DFT results

With DFT (PBEsol), we obtain for the ZrSi2-type hafnium disilicide (001) surface (slab thickness = 5.5 Å) an electron work function of 4.40 eV. As measured, HfSi2 (Cmcm) has a work function of 4.51 eV (298 K).

With DFT (LDA), we obtain for the Sc2InAlN4 (11-20) surface (No. 166) (slab thickness = 6.3 Å) an ionization potential (IP) of 4.27 eV.

Calculations on a neutral missing S atom in beta-sodium disulfide (No. 194) (supercell size: 32 atoms, chemical potential limit: Na-rich) with DFT (PBE) (remark: doubtful: it includes the strain energy of another functional's geometry) yield a ΔE_f of -1.04 eV.

With DFT (PBE), we obtain for zincblende aluminum arsenide (No. 216) a calculated bandgap of 1.46 eV. Measurements on it find a band gap of 2.15 eV (300 K).

With DFT (PBE), we obtain for Cs4Ag3AuO4 (No. 42) an effective mass of electrons of 0.37 m₀.

With MACE-MPA-0 (machine-learned potential), we obtain for a neutral missing C atom in Sn3SiC4 (No. 215) (32-atom host supercell, chemical potentials taken from the elemental phases) a ΔE_f of 0.29 eV.

With DFT (r2SCAN), we obtain for the (001) facet of platinum digermanide (PtGe2) (No. 58) (slab thickness = 5.8 Å) an electron work function of 4.67 eV.

Calculations on a neutral Bi antisite on the S site in α-NaFeO2-type potassium bismuth sulfide (supercell of 28 atoms) with r2SCANh yield a calculated largest eigenvalue gap in the neighborhood of the Fermi level of 1.116 eV, a calculated electronic gap between occupied and empty levels of 0.686 eV, a net spin magnetization integrated over the cell of 1 μB and a largest local magnetic moment (spin contribution) of 0.393 μB. Measurements on undoped KBiS2 (R-3m) find a band gap of 1.55 eV (powder, diffuse reflectance).

With PET-OMat-S (machine-learned potential), we obtain for the (100) surface of TaMo (Cmmm) (6.5 Å film) a γ_surf of 3.06 J m⁻².

Calculations on CaCu5-type lanthanum pentanickel with DFT (PBE) yield a total magnetic moment per atom of 0.17 μ_B/atom.

With PBE+D3(BJ), we obtain for As4S3Se3 (No. 8) an avg. interlayer spacing of 6.494 angstrom.

Calculations on a neutral missing Pb atom (site 2 of 2) in Pb4SnSe5 (No. 12) (30-atom host supercell, chemical potentials taken from the elemental phases) with SevenNet-0 (machine-learned potential) yield a ΔE_f of 1.13 eV.